Computed values

formula & symmetry & system & theory & remark & result & measured \\
\hline
AlB$_{5}$N$_{6}$ & Amm2, orthorhombic & - & PBE+D3(BJ) & - & volume 9.9 Å³/atom & - \\
TaWMo$_{2}$ & P2/m, monoclinic & +2% biaxial strain parallel to (001) & revPBE & - & density of states within about 0.2 eV of the Fermi level 0.439 states/eV per atom; mean Fermi velocity 6.866 10⁵ m/s; mean in-plane stress, positive in tension 7.580 GPa & - \\
In2GaAlP4 & Cm & - & r²SCAN & - & computed band gap 1.65 eV & Al0.25Ga0.25In0.5P (alloy, F-43m): band gap 2.25 eV (disordered alloy, at direct-indirect crossover composition) \\
Cu$_{2}$SnO$_{4}$ & Fd$\bar{3}$m, cubic & - & PBE & without LO-TO splitting & top optical phonon 556 cm-1 & - \\
Nb$_{4}$CN$_{3}$ & Pm, monoclinic & -1.5% biaxial strain parallel to (100) & PBE & - & longest distance from C to its first shell of neighbours 2.559 Å; strain normal to the (100) plane 2.120 % & - \\
WP$_{2}$ & C2/m, monoclinic & +1% (010) biaxial strain, out-of-plane dimension fixed & SevenNet-0 (machine-learned potential) & - & energy relative to the unstrained cell 3.903 meV/atom; mean in-plane stress, positive in tension 4.145 GPa & - \\
Co$_{5}$Cu & P$\bar{3}$m1, trigonal & +0.8% biaxial strain parallel to (0001) & PBE & - & net moment 1.37 μB/atom & - \\
Fe$_{2}$RuZn & Fm$\bar{3}$m, cubic & - & PBEsol & - & density of states within about 0.2 eV of the Fermi level 1.188 states/eV per atom; mean Fermi velocity 1.696 10⁵ m/s; spin polarisation near the Fermi level -57.09 %; largest spin moment on one atom 2.525 μB & - \\
ordered Mg$_{0.25}$Zn$_{0.75}$O & Pmm2, orthorhombic & - & r²SCAN & - & volume 11.8 Å³/atom & - \\
Ni3Fe & C2/m & - & SevenNet-0 (machine-learned potential) & - & volume 10.9 Å³/atom & Ni3Fe (Pm-3m): volume 11.14 Å³/atom (diffraction) \\
Zn2PbBi & Pm & - & revPBE & - & volume 25.1 Å³/atom & - \\
Ni$_{2}$PCl & P3m1, trigonal & - & PET-OMat-S (machine-learned potential) & - & volume 15.9 Å³/atom & - \\